Calculated properties

| crystal | space group | case | method | result | measured |
|---|---|---|---|---|---|
| BiMnO3 | #161 | - | LDA | spin polarisation of the electronic states near the Fermi level 100 %; highest spin moment of any atom 3.875 μB | BiMnO3 (monoclinic perovskite, C2): ordered moment = 3.2 μB (for Mn, 20 K, neutron powder diffraction) |
| HfZrO4 | Pc | -1.5% biaxial strain in the (001) plane | PBE | lattice parameter along the a axis 5.089 Å; b-axis length 5.139 Å; lattice constant c 5.419 Å; mass per unit volume 7.919 g/cm³; mean nearest-neighbour (NN) spacing 2.065 Å; distance from zirconium to the closest atom in its first coordination shell 2.030 Å | - |
| CrS2 | #227 | spin-restricted | LDA | electronic density of states near the Fermi level (within about 0.4 eV) 0.942 states/eV per atom | - |
| perovskite BaSnO3 | - | - | r²SCAN | bulk modulus K 154 GPa | bulk modulus = 178 GPa (cubic perovskite, powder, high-pressure x-ray diffraction) |